DFT results

Compound, Symmetry, Case, measured, Method, Result
trigonal Mg₅Ga₂O₈, P3̄m1, ISPIN = 1, -, r²SCAN, computed direct band gap 4.36 eV
rhombohedral YAsF₆, R3, ISPIN = 1, -, r2SCAN+rVV10, computed direct band gap 5.20 eV
double perovskite Ca₃OsO₆, -, -, -, HSE06, computed direct band gap 1.22 eV
hexagonal K₃OsNb₂O₉, P6₃/mmc, -, -, HSE06, computed direct band gap 1.91 eV
triclinic Cd₃Cr₉TeS₁₅, P1, -, -, HSE06, computed direct band gap 1.35 eV
monoclinic LuMnSiO₅, C2/c, -, -, HSE06, computed direct band gap 3.83 eV; computed band gap with SOC 3.61 eV
tetragonal MgHg₂CoTe₄, I4̄2m, -, -, HSE06, computed direct band gap 1.62 eV
tetragonal Fr₄SnTe₄, P4̄2₁c, -, -, HSE06, computed direct band gap 2.32 eV
hexagonal Cs₅PtAu₃, P6₃/mmc, -, -, HSE06, computed direct band gap 1.81 eV; computed band gap with SOC 1.32 eV
Sr7Sn(BO3)6, R-3, -, -, HSE06, computed direct band gap 5.76 eV
Cs2PtI6, Fm-3m, -, "optical gap 1.3 eV (powder, UV-vis-NIR with integrating sphere)", HSE06, computed direct band gap 1.18 eV
hexagonal cobaltous sulfide (CoS), P6₃mc, -, -, r²SCAN, computed direct band gap 0.54 eV
tetragonal KNa₁₃LaTcSi₄O₂₀, I4̄, -, -, HSE06, computed direct band gap 1.99 eV; computed band gap with SOC 1.98 eV
tetragonal MgBeH₄, I4₁/a, -, -, HSE06, computed direct band gap 5.07 eV
orthorhombic AlSnAsO₄, Pnnm, ISPIN = 1, -, r2SCAN+rVV10, computed direct band gap 1.85 eV
chalcopyrite zinc silicon diarsenide, -, -, "smallest direct gap 2.13 eV (300 K, A transition, electroreflectance)", r2SCAN+rVV10, computed direct band gap 1.36 eV
monoclinic AgGa₂ZrO₆, P2₁/c, -, -, r²SCAN, computed direct band gap 0.57 eV
monoclinic LiAlB₄C₄, P2₁/c, -, -, HSE06, computed direct band gap 2.23 eV
BiSnCl5, P-1, -, -, r2SCAN+rVV10, computed direct band gap 3.33 eV
monoclinic Y₂Cu₂MgS₅, P2₁/c, -, -, r2SCAN+rVV10, computed direct band gap 1.52 eV
orthorhombic LiAlTiO₄, Imma, -, -, HSE06, computed direct band gap 4.34 eV
orthorhombic HgCdO₂, Pnnm, -, -, HSE06, computed direct band gap 2.42 eV
monoclinic Sr₂WO₄S, P2/c, -, -, r²SCAN, computed direct band gap 2.16 eV
hexagonal Bi₂Ge₂Te₅, -, -, -, r2SCAN+D4, computed direct band gap 0.83 eV